{"formula": "Co₂AgCu intermetallic", "sg": "No. 10", "xc": "EAM (force field)", "modulus of rigidity (Hill average) [GPa]": 42.73, "VRH Young's modulus [GPa]": 116.4, "Poisson's ratio from the Hill-averaged bulk and shear moduli": 0.362, "aggregate compressional wave velocity VP [km s⁻¹]": 4.643, "transverse acoustic velocity vT in polycrystalline form [km s⁻¹]": 2.157, "ΘD (elastic) [K]": 307.0}
{"formula": "TiTa₃Co₈ intermetallic", "sg": "No. 115", "xc": "MACE-MPA-0 (machine-learned potential)", "modulus of rigidity (Hill average) [GPa]": 74.98, "VRH Young's modulus [GPa]": 202.4, "C11 [GPa]": 329.8, "C12 [GPa]": 159.9, "C13 [GPa]": 182.2, "C33 [GPa]": 311.4}
{"formula": "GaAl4As5", "sg": "Cm", "xc": "GFN1-xTB (tight binding)", "modulus of rigidity (Hill average) [GPa]": 28.28, "VRH Young's modulus [GPa]": 74.03, "Poisson's ratio from the Hill-averaged bulk and shear moduli": 0.309, "Vickers hardness predicted by an empirical model [GPa]": 4.270, "aggregate compressional wave velocity VP [km s⁻¹]": 4.970, "transverse acoustic velocity vT in polycrystalline form [km s⁻¹]": 2.613}
{"formula": "zinc sulfate", "sg": "No. 216", "xc": "MACE-MPA-0+D3(BJ) (machine-learned potential)", "modulus of rigidity (Hill average) [GPa]": 9.34, "VRH Young's modulus [GPa]": 26.76, "C11 [GPa]": 73.55, "C12 [GPa]": 63.34, "C44 [GPa]": 13.98}
{"formula": "wurtzite GaN", "sg": "P63mc", "xc": "GFN1-xTB (tight binding)", "modulus of rigidity (Hill average) [GPa]": 52.92, "VRH Young's modulus [GPa]": 134.5, "C11 [GPa]": 175.7, "C12 [GPa]": 64.49, "C13 [GPa]": 49.41, "C33 [GPa]": 201.1, "observed": "shear modulus 121 GPa (hexagonal, Voigt average of measured single-crystal stiffnesses), Young's modulus 294 GPa, C11 374 GPa (wurtzite), C12 145 GPa (single crystal, 300 K), C13 106 GPa (single crystal, 300 K), C33 398 GPa (single crystal, 300 K)"}
{"formula": "CoAuIn₂ intermetallic", "sg": "No. 65", "xc": "PET-OMat-S (machine-learned potential)", "modulus of rigidity (Hill average) [GPa]": 30.81, "VRH Young's modulus [GPa]": 82.59, "Poisson's ratio from the Hill-averaged bulk and shear moduli": 0.341, "aggregate compressional wave velocity VP [km s⁻¹]": 3.594, "transverse acoustic velocity vT in polycrystalline form [km s⁻¹]": 1.767, "ΘD (elastic) [K]": 216.1}
{"formula": "SiGe", "sg": "R-3m", "xc": "LDA", "modulus of rigidity (Hill average) [GPa]": 54.73, "VRH Young's modulus [GPa]": 134.1, "C11 [GPa]": 161.5, "C12 [GPa]": 46.54, "C13 [GPa]": 35.83}
{"formula": "Ga₂PAs", "sg": "No. 156", "case": "with the lattice vectors of In₂PAs", "xc": "PET-OMat-S+D3(BJ) (machine-learned potential)", "modulus of rigidity (Hill average) [GPa]": 32.45, "VRH Young's modulus [GPa]": 62.24, "C11 [GPa]": 64.13, "C12 [GPa]": -0.35, "C13 [GPa]": -6.79, "C33 [GPa]": 72.25}
{"formula": "Fe₂Co₂PdNi intermetallic", "sg": "No. 8", "xc": "EAM (force field)", "modulus of rigidity (Hill average) [GPa]": 47.94, "VRH Young's modulus [GPa]": 130.4, "Poisson's ratio from the Hill-averaged bulk and shear moduli": 0.360, "aggregate compressional wave velocity VP [km s⁻¹]": 4.904, "transverse acoustic velocity vT in polycrystalline form [km s⁻¹]": 2.296, "ΘD (elastic) [K]": 336.0}
{"formula": "In₂PSb", "sg": "No. 156", "xc": "PBE", "modulus of rigidity (Hill average) [GPa]": 22.09, "VRH Young's modulus [GPa]": 56.89, "C11 [GPa]": 74.86, "C12 [GPa]": 32.98, "C13 [GPa]": 23.41, "C33 [GPa]": 93.67}
{"formula": "Al₅P₄As", "sg": "No. 119", "xc": "PET-OMAD-S (machine-learned potential)", "modulus of rigidity (Hill average) [GPa]": 41.18, "VRH Young's modulus [GPa]": 105.4, "C11 [GPa]": 143.0, "C12 [GPa]": 35.03, "C13 [GPa]": 61.16, "C33 [GPa]": 116.1}
{"formula": "SnBrI", "sg": "No. 156", "xc": "optB88-vdW", "modulus of rigidity (Hill average) [GPa]": 7.40, "VRH Young's modulus [GPa]": 19.20, "C11 [GPa]": 30.27, "C12 [GPa]": 10.35, "C13 [GPa]": 10.89}